According to PBEsol, AgCl3Na2 in #71 (-2% (001) biaxial strain) has a volume per atom of 20.9 Å³ per atom.
According to r²SCAN, K4Sb2Zn in #166 (+1% (10-10) biaxial strain) (remark: doubtful) has a mean high-frequency relative permittivity of 4.677 and a directionally averaged long-wavelength refractive index of 2.163.
According to LDA, Ga2InNi3 in #123 has a calculated band-gap energy of 0.00 eV.
At the mBEEF level, Sn5Sr in #191 shows a calculated band-gap energy of 0.00 eV.
At the PBEsol+U level, Mg4ZnSe5 in I-4m2 shows a volume per atom of 25.3 Å³ per atom.
At the PET-OMAD-S (machine-learned potential) level, AgGaHf in #187 (remark: without LO-TO splitting) shows an ω_max(Γ) of 221 cm⁻¹.
According to HSE06, Mg3ScY2 in #123 has a bulk elastic modulus of 46 GPa.
According to HSE06, h-boron nitride in #194 (under an applied pressure of 4 GPa) has a calculated lowest direct band-gap energy E_dir of 5.788 eV. Experimentally, BN (hexagonal (layered), P63/mmc) has a smallest direct gap of 6.42 eV (film, 300 K, photocurrent excitation spectroscopy).
At the LDA level, C2TaZr in #59 shows an E_f of -0.86 eV atom⁻¹.
According to HSE06, CuAuIn2Te4 in I-4 has an electron effective mass of 0.05 m0.
At the HSE06 level, CdS5Sn4 in #166 shows an E_f of -0.40 eV atom⁻¹.
According to vdW-DF-cx, Al2IrMo3Ta2 in #99 (remark: doubtful: it includes the strain energy of another functional's geometry) has an E_f of -0.22 eV atom⁻¹.
According to r²SCAN, W2N in P63/mmc (-0.8% biaxial strain in the (0001) plane) has an electronic DOS in a window of about ±0.2 eV centered on the Fermi energy of 0.537 states/eV per atom, an energy relative to the unstrained structure of 3.675 meV atom⁻¹ and a ⟨σ∥⟩ (tension positive) of -6.274 GPa.
According to r²SCAN, Cu2InSn4 in #166 (+1% (11-20) biaxial strain) has a lowest zone-center optical phonon frequency (negative if imaginary) of 51.46 cm⁻¹.
According to MACE-MPA-0 (machine-learned potential), AgAuGa2Zr8 in #89 has a polycrystalline shear wave velocity of 1.883 km/s and a ΘD (elastic) of 228.6 K.
At the r2SCAN-L level, Cd4Mg2Se5Te in #8 (remark: doubtful: it includes the strain energy of another functional's geometry) shows an E_f of -0.88 eV atom⁻¹.
According to r²SCAN, ordered Mg0.5Zn0.5Se in #115 (under an applied pressure of 6 GPa) has a calculated lowest direct band-gap energy E_dir of 2.800 eV.
At the PET-MAD-S 1.6 (machine-learned potential) level, MgZn2Se3 in Pmn21 shows a bulk elastic modulus of 56 GPa.
At the optB88-vdW level, AlLa2LuS6 in #146 shows a hole conductivity effective mass (directional harmonic mean) of 0.522 m0.
At the HSE06 level, KNb2O6Sr in #123 shows a calculated band-gap energy of 0.00 eV.
At the PBEsol level, FrRbS4 in #12 shows an electronic DOS in a window of about ±0.4 eV centered on the Fermi energy of 0.510 states/eV per atom and a highest Γ-point phonon frequency of the simulation cell of 542.9 cm⁻¹.
At the HSEsol level, β-MoB in Cmcm (+2.4% biaxial strain in the (100) plane) shows a lowest zone-center optical phonon frequency (negative if imaginary) of 192.1 cm⁻¹.
According to LDA, Ti4Ag3Hg in I4/mmm has a calculated band-gap energy of 0.00 eV.
According to HSE06, Ba4Cl5P in #71 has a calculated lowest direct band-gap energy E_dir of 2.430 eV and a hole conductivity effective mass (directional harmonic mean) of 2.651 m0.